Computed values

crystal	symmetry	case	method	remark	result	experiment
ordered Ge0.375Si0.625	#25	(001) plane strained biaxially by +3%	Tersoff (force field)	-	total energy per atom referenced to zero strain 16.76 meV atom⁻¹; mean in-plane stress σ∥ (positive = tensile) 4.142 GPa	-
Li2MnO8Ta3	#160	-	PW91	-	total magnetic moment per atom 0.31 μ_B/atom	-
LiBr	Fm-3m	on the lattice of LiCl	LDA	-	hole effective mass mh* harmonically averaged over directions 0.745 mₑ	-
rock-salt cadmium sulfide	#225	-	CHGNet 0.3.0 (machine-learned potential)	-	volume per atom 20.8 Å3/atom	CdS (F-43m): volume = 24.81 Å³/atom (diffraction)
ordered Sn0.5Ge0.25Si0.25O2	#10	(001) biaxial strain, ε∥ = +2.25%, ε⊥ = 0	HSE06@PBE	-	calculated lowest direct bandgap 2.330 eV	-
SSeW	-	atomically thin sheet	HSE03	-	calculated E_gap 2.02 eV	-
ZnSnN2	P21/c	-	LDA	-	isotropic aggregate VS 2.961 km s⁻¹; elastic-constant Debye temperature TD 413.2 K	-
sodium peroxide	#131	-	LDA	-	volume per atom 15.7 Å3/atom	NaO (P-62m): volume = 12.40 Å³/atom (diffraction)
Al6Te7	#11	-	LDA	-	DOS near EF (about ±0.4 eV) 0.196 states/eV per atom	-
CNTaW	#25	(001) plane strained biaxially by -1%	MACE-MPA-0 (machine-learned potential)	-	total energy per atom referenced to zero strain 4.358 meV atom⁻¹; mean in-plane stress σ∥ (positive = tensile) -6.662 GPa	-
cubic double perovskite strontium magnesium molybdate	-	under 7.5 GPa pressure	PBE0@PBE	-	calculated lowest direct bandgap 4.672 eV	Sr2MgMoO6 (I4/m) at ambient pressure: band gap = 2.7 eV (powder, diffuse reflectance)
cesium chloride	#221	(110) plane strained biaxially by -4.5%	PBE	-	lowest zone-centre optic mode frequency (negative when imaginary) 63.49 cm⁻¹; average electronic part of the relative permittivity 2.848	unstrained CsCl (CsCl type, Pm-3m): electronic permittivity = 2.6 (infrared reflectivity oscillator fit)
B20 manganese monosilicide	-	-0.8% strain applied along the [111] axis	LDA	doubtful	DOS near EF (about ±0.2 eV) 0.960 states/eV per atom	-
K5AgS3	P-62m	on the lattice of K5AgSe3	PBE	-	calculated lowest direct bandgap 1.056 eV	-
NbNiAl	Amm2	-	PBE	-	unit-cell edge length a 8.021 Å; b-axis length 5.044 Å; c-axis lattice parameter 8.478 Å	-
violarite (FeNi2S4)	Fd-3m	-1.5% biaxial strain in the (111) plane	PBEsol	-	unit-cell edge length a 9.205 Å; crystal density 5.138 g/cm3; average nearest-neighbor distance ⟨dNN⟩ 2.126 Å; shortest Fe–X distance (X in the first shell) 2.074 Å; maximum first-shell bond length around iron 2.076 Å; lattice strain perpendicular to the (111) planes 1.698 %	unstrained FeNi2S4 (violarite, spinel type, Fd-3m): a = 9.53 Å, density = 4.725 g/cm³ (298 K, X-ray diffraction)
AsCdClHg	#156	-	optB88-vdW	-	lowest zone-centre optic mode frequency (negative when imaginary) 31.78 cm⁻¹	-
bismuth selenochloride	#62	-	PBE+D3(BJ)	-	calculated E_gap 1.65 eV	-
Pb2Si4CGe5	P3m1	on the lattice of Sn2Si4CGe5	PBEsol	-	DOS near EF (about ±0.4 eV) 0.200 states/eV per atom	-
Ba2PbZr3O9	P4/mmm	-	MACE-MPA-0 (machine-learned potential)	-	volume per atom 15.3 Å3/atom	-
Br5CsPbSn	#69	-	LDA	-	hole effective mass mh* harmonically averaged over directions 1.200 mₑ	-
B4ThV	#65	-	r2SCAN	without LO-TO splitting	highest optical phonon frequency at Γ 897 cm⁻¹	-
Ge2Ni3PtSi2	#99	(001) plane strained biaxially by -1%	PBE	-	unit-cell edge length a 3.276 Å; c-axis lattice parameter 9.868 Å; crystal density 8.977 g/cm3; average nearest-neighbor distance ⟨dNN⟩ 2.389 Å; shortest Pt–X distance (X in the first shell) 2.478 Å; maximum first-shell bond length around platinum 2.854 Å	-
ordered Sn0.125Si0.875C	#156	-	PBEsol+D3(BJ)	-	hole effective mass mh* harmonically averaged over directions 0.588 mₑ	-
La3Pb	Pm-3m	-	PET-OMat-S (machine-learned potential)	-	volume per atom 32.8 Å3/atom	-
Na3TaS4	P-43m	-	r2SCAN	-	calculated lowest direct bandgap 3.758 eV	-
ordered AlAs0.5P0.5	#160	(11-20) plane strained biaxially by +1.5%	GFN1-xTB (tight binding)	-	volume per atom 21.9 Å3/atom	-
AgCuNiSn	#25	-3% strain applied along the [001] axis	PBE	-	unit-cell edge length a 4.520 Å; b-axis length 5.522 Å; c-axis lattice parameter 4.960 Å; crystal density 9.358 g/cm3; average nearest-neighbor distance ⟨dNN⟩ 2.687 Å; shortest Cu–X distance (X in the first shell) 2.701 Å	-
bcc tantalum	-	(001) plane strained biaxially by -2%	PBE	-	crystal density 16.70 g/cm3; average nearest-neighbor distance ⟨dNN⟩ 2.860 Å; shortest Ta–X distance (X in the first shell) 2.860 Å; maximum first-shell bond length around tantalum 2.860 Å; lattice strain perpendicular to the (001) planes 2.499 %	unstrained Ta (cubic, Im-3m): density = 16.6 g/cm³
CoNiSi2	#4	cell parameters taken from IrCoSi2	PBE	-	average nearest-neighbor distance ⟨dNN⟩ 2.383 Å; mean distance d_avg of the 13 nearest atoms from the Ni site 2.643 Å	-
ordered Sn0.75Si0.25O2	#47	(010) plane strained biaxially by +2%	PET-OMat-S (machine-learned potential)	-	volume per atom 11.9 Å3/atom	-
C2HfMoV	#160	-	PET-OMAD-S (machine-learned potential)	-	lowest zone-centre optic mode frequency (negative when imaginary) 99.20 cm⁻¹	-